Simulation summary

thortveitite-type Y₂Si₂O₇, niobium substitutional on silicon (Nb(Si)), 1/6 substitution
functional: hybrid DFT (HSE06)
remark: doubtful: two programs disagree under PBEsol
largest local spin magnetic moment μ_spin: 0.474 μB

(001)-oriented CsTiTe₂ surface (space group No. 15), t_film = 11.8 Å
functional: BEEF-vdW
largest local spin magnetic moment μ_spin: 0.952 μB

(001)-oriented GdS₂ surface (space group No. 14), t_film = 3.9 Å
functional: DFT (r2SCAN)
largest local spin magnetic moment μ_spin: 6.992 μB

Mn₃FeP₂ (space group No. 6), chromium substitutional on iron (Cr(Fe)), 1/4 substitution
functional: r2SCAN+rVV10
remark: doubtful
largest local spin magnetic moment μ_spin: 3.674 μB

CrBr₂ (space group No. 136)
functional: DFT (PBEsol)
remark: doubtful: it relaxed to a cell whose proportions differ from the given one's by over 8%
largest local spin magnetic moment μ_spin: 3.669 μB

Na₃LiMn₂Br₄Cl₄ (space group No. 6)
functional: r2SCANh
largest local spin magnetic moment μ_spin: 4.573 μB

TaTe₃ (space group No. 11), neutral tellurium vacancy defect (v(Te)) (site 5 of 6), 32-site supercell
functional: N12
largest local spin magnetic moment μ_spin: 0.000 μB

CrPt2Al (space group P4/mmm), neutral Cr-on-Al antisite, 32-atom cell
functional: DFT (r2SCAN)
largest local spin magnetic moment μ_spin: 3.486 μB

CsVS₃ (space group No. 2)
functional: hybrid DFT (HSE06)
largest local spin magnetic moment μ_spin: 1.139 μB

Rb₂AgCoCl₆ (space group No. 225), neutral silver vacancy defect (v(Ag)), 40-site supercell
functional: DD-r2SCANH
largest local spin magnetic moment μ_spin: 3.010 μB

Li₂IrCl₆ (space group No. 148), free-standing 2D crystal, 1-layer slab
functional: hybrid DFT (HSE06)
largest local spin magnetic moment μ_spin: 0.682 μB

Cu₃NiV₄O₁₄ (space group No. 1)
functional: DFT (PBEsol)
remark: doubtful: the cell isn't fully relaxed
largest local spin magnetic moment μ_spin: 1.441 μB
excess enthalpy over a mechanical mixture of C2/c Cu₂V₂O₇ and C2/c Ni₂V₂O₇: -2.191 meV/atom

(110)-oriented V₂FeNiSn₂ surface (space group No. 122), t_film = 8.1 Å
functional: DFT (PBEsol)
remark: doubtful
largest local spin magnetic moment μ_spin: 1.385 μB

MgV₄O₁₀ (space group No. 2)
functional: DFT (r2SCAN)
largest local spin magnetic moment μ_spin: 0.777 μB

Zr₂O, (010) surface slab, thickness ≈ 8 Å, Ti substituted for the outermost Zr
functional: HISS
largest local spin magnetic moment μ_spin: 1.160 μB

BaCoS₂O₈ (space group No. 148)
functional: WC
largest local spin magnetic moment μ_spin: 2.568 μB

(010)-oriented CaIrO₄ surface (space group No. 14), t_film = 10.3 Å
functional: r2SCAN+D3(BJ)-ATM
largest local spin magnetic moment μ_spin: 0.798 μB

Rb₅CoTeO₂ (space group No. 123)
functional: DFT (r2SCAN)
largest local spin magnetic moment μ_spin: 1.765 μB

KIrF₆ (space group No. 166)
functional: r2SCAN+rVV10
largest local spin magnetic moment μ_spin: 1.058 μB

SrRuO₃ (space group No. 167)
functional: HSEsol
largest local spin magnetic moment μ_spin: 1.268 μB
lab value: SrRuO3 (Pnma): ordered moment 1.4 μB (for Ru, neutron powder diffraction)

Li₂Mn₃Te₄ (space group No. 8)
functional: hybrid DFT (HSE06)
largest local spin magnetic moment μ_spin: 4.475 μB

MnPt₂Se₆ (space group No. 12), free-standing 2D crystal, 2L
functional: HSEsol
largest local spin magnetic moment μ_spin: 3.686 μB

rock salt AmP
functional: HSEsol
largest local spin magnetic moment μ_spin: 5.944 μB

Hf₃CrAl₂C₂ (space group No. 156)
functional: hybrid DFT (HSE06)
largest local spin magnetic moment μ_spin: 2.465 μB

Bi₄Fe₈SO₁₇ (space group No. 6)
functional: r2SCAN+rVV10
remark: not the ground state
largest local spin magnetic moment μ_spin: 4.071 μB

FeMoO₄Cl (space group No. 129)
functional: r2SCAN+rVV10
remark: not the ground state
largest local spin magnetic moment μ_spin: 4.055 μB

InGa5S6 (space group P3m1), Zn substituting for In, 1 in 4
functional: MGGAC
largest local spin magnetic moment μ_spin: 0.128 μB

La2ZnCrO6 (space group R-3)
functional: hybrid DFT (HSE06)
largest local spin magnetic moment μ_spin: 1.969 μB

RbK2OsO4 (space group I-4m2)
functional: r2SCAN+rVV10
largest local spin magnetic moment μ_spin: 0.471 μB

MnAuCuAl (space group No. 216)
functional: DFT (LDA)
largest local spin magnetic moment μ_spin: 3.336 μB
magnetocrystalline anisotropy energy (positive for an easy axis): 0.000 meV/atom
magnetocrystalline anisotropy energy density (positive for an easy axis): 0.000 MJ/m³
orbital moment m_orb of the most strongly magnetic element: 0.016 μB

(101)-oriented rutile MoO₂ surface, t_film = 7.8 Å
functional: DFT (PBEsol)
remark: doubtful: differences from other cells or methods may come from unequal k-meshes, smearings or other settings
largest local spin magnetic moment μ_spin: 0.000 μB

UGeTe (space group No. 139)
functional: HISS
largest local spin magnetic moment μ_spin: 1.942 μB
lab value: ordered moment 1.5 μB (UGeTe type, for U)